First-principles data

Al2B3N5 (space group Imm2)
functional: DFT-r2SCAN
remark: without LO-TO splitting
highest Γ-point phonon frequency: 1067 cm⁻¹

tetragonal Ca₃AsIBr₂ (space group P4/mmm)
functional: DFT-r2SCAN
remark: without LO-TO splitting
highest Γ-point phonon frequency: 209 cm⁻¹

zinc-blende Si₀.₅Ge₀.₅, at 4.5 gigapascals
functional: PET-OMAD-S (machine-learned potential)
remark: without LO-TO splitting
highest Γ-point phonon frequency: 426 cm⁻¹
expt.: Si0.5Ge0.5 (diamond-type random alloy, Fd-3m): highest zone-centre phonon = 490 cm⁻¹ (film, 300 K, Raman scattering)

tetragonal BeCd₃Te₄ (beryllium cadmium telluride) (space group I-42m)
functional: DFT-PBEsol
remark: without LO-TO splitting
highest Γ-point phonon frequency: 431 cm⁻¹